1. Zn3HgSeTe3 (space group Pmm2): HSE06 (remark: without LO-TO splitting) top optical phonon 192 cm⁻¹
2. In2AgNaS2Te2 (space group C2): MACE-MPA-0+D3(BJ) (machine-learned potential) shear modulus (Hill average) 9.55 GPa, Young's modulus (Hill average) 25.70 GPa, Poisson's ratio (Hill average) 0.345, longitudinal speed of sound in a polycrystal 2.870 km/s, transverse speed of sound in a polycrystal 1.396 km/s, elastic Debye temperature 152.4 K
3. Rb2Li2ThO4 (space group C2/m): HSE06 volume 17 Å³ per atom
4. InGaBSb3 (space group Imm2): optB88-vdW (remark: doubtful: it includes the strain energy of another functional's geometry) energy of formation 0.2 eV per atom
5. Al3Cu2IrY3 (space group P-62m): SCAN (remark: doubtful: it includes the strain energy of another functional's geometry) energy of formation -0.7 eV per atom
6. PbSnBaO3 (space group Cc): r2SCAN (remark: doubtful) mean electron mass 0.70 electron masses
7. Al2Mg6Sr (space group P4/mmm): r2SCAN energy of formation -0.1 eV per atom
8. Cd4TeO3 (space group P-43m): vdW-DF-cx (remark: doubtful: it includes the strain energy of another functional's geometry) energy of mixing from CdTe and CdO in the F-43m structure 131.6 meV/atom
9. strontium monoselenide (SrSe) (space group Fm-3m), at the lattice parameters of BaSe: LDA+SOC calculated smallest direct gap 2.108 eV [lab value: unstrained SrSe (Fm-3m): smallest direct gap 4.47 eV (single crystal, optical spectra)]
10. CdAgPO4 (space group I-4): HSE06 calculated smallest direct gap 3.598 eV
11. TiZrNb2S4Se4 (space group C2/m): r2SCAN+D3(BJ)-ATM energy of formation -1.3 eV per atom
12. Hg2Zn2S3Se (space group P3m1): HSE12 calculated band gap 1.1 eV
13. InBa2Si3 (space group Cm): PBEsol density of states within about 0.2 eV of the Fermi level 0.344 states/eV per atom, Drude plasma energy (mean over directions) 3.560 eV, resistivity times mean free path, ρλ (mean over directions) 26.45 10⁻¹⁶ Ω m²
14. GeSn2 (space group P3m1), ε_[0001] = +3%, uniaxial: r2SCAN lowest optical phonon at the zone centre (negative if imaginary) 27.03 cm⁻¹
15. Nb3S2 (space group I4/mmm): rVV10 density of states within about 0.4 eV of the Fermi level 0.576 states/eV per atom
16. AgAuNiSr (space group R3m): PBEsol+DMFT largest lasting moment of a d shell in the paramagnet 0.190 μB, largest instantaneous moment of a d shell 0.934 μB, mass enhancement of the quasiparticles 1.488